First-principles data

Calculations on tetragonal Al4Pt4Ba (I4/m) with HSE yield a computed band gap of 0.00 eV. As measured, CoGe (P213) has a band gap of 0 eV (metallic, no gap). With HSE, we obtain for monoclinic CoGe a computed band gap of 0.00 eV. Calculations on monoclinic MgCa5Te6 (C2/m) with r²SCAN yield a computed band gap of 2.05 eV. Calculations on TaNb2As (I-4) with HSE yield a computed band gap of 0.00 eV. Calculations on a (101)-oriented tetragonal Ni2PdTi3 surface (P4/mmm) (thickness t = 10.8 Å) with HSEsol yield a computed band gap of 0.00 eV. With DFT-LDA, we obtain for a (110)-oriented monoclinic Al5Ga4Zn surface (P2/m) (thickness t = 4.1 Å) a computed band gap of 0.00 eV. Calculations on a (10-10)-oriented hexagonal In3RhCa3Ge2 surface (P-62m) (thickness t = 6.3 Å) with r²SCAN yield a computed band gap of 0.00 eV. With GGA-PBEsol, we obtain for cubic AlDy (Pm-3m) a computed band gap of 0.00 eV. With PBEsol+DMFT, we obtain for cubic NiTiSb (F-43m) a computed band gap of 0.00 eV. Calculations on monoclinic ordered PdGe0.5Si0.5 (P21) with HSE yield a computed band gap of 0.00 eV. Calculations on a (10-10)-oriented hexagonal AlPdGd surface (P-62m) (thickness t = 18.5 Å) with HSE yield a computed band gap of 0.00 eV. Calculations on triclinic Zr2BrCl3I4 (P1) with DFT-LDA yield a computed band gap of 2.14 eV. Calculations on a (101)-oriented tetragonal Mn5Nb4Zr surface (P4/mmm) (thickness t = 11.9 Å) with HSE yield a computed band gap of 0.00 eV. With GGA-PBEsol, we obtain for a (110)-oriented orthorhombic ZnPd5Pt4 surface (Pmmm) (thickness t = 6.7 Å) a computed band gap of 0.00 eV. With r²SCAN, we obtain for a (100)-oriented orthorhombic IrZrAs surface (Imm2) (thickness t = 6.2 Å) a computed band gap of 0.00 eV. Calculations on a (001) film of WCr2 (about 13 Å thick, with V for the outermost Cr) with GGA-PBEsol yield a computed band gap of 0.00 eV.